First-principles data

Compound; Space group; experiment; Method; low-frequency dielectric constant
NaSnP; R3m, rhombohedral; -; r2SCAN meta-GGA; 14
TaON; I41md, tetragonal; -; r2SCAN meta-GGA; 32
CsSrCl3; Pnma; -; r²SCAN+rVV10; 7
Ca2TiGeO6; P21/c, monoclinic; -; r2SCAN meta-GGA; 42
Li2CaSiO4; I-42m; -; r2SCAN meta-GGA; 9
reidite (ZrSiO4); -; ZrSiO4 (phase not stated): static permittivity = 12.6 (at 1 MHz); r2SCAN meta-GGA; 15
NdTaO4; Cmc21, orthorhombic; NdTaO4 (M-type fergusonite, I2/a, C2/c): static permittivity = 18.7 (ceramic, 300 K, infrared reflectivity fit); r2SCAN meta-GGA; 46
wurtzite MgSe; P63mc; -; r2SCAN meta-GGA; 7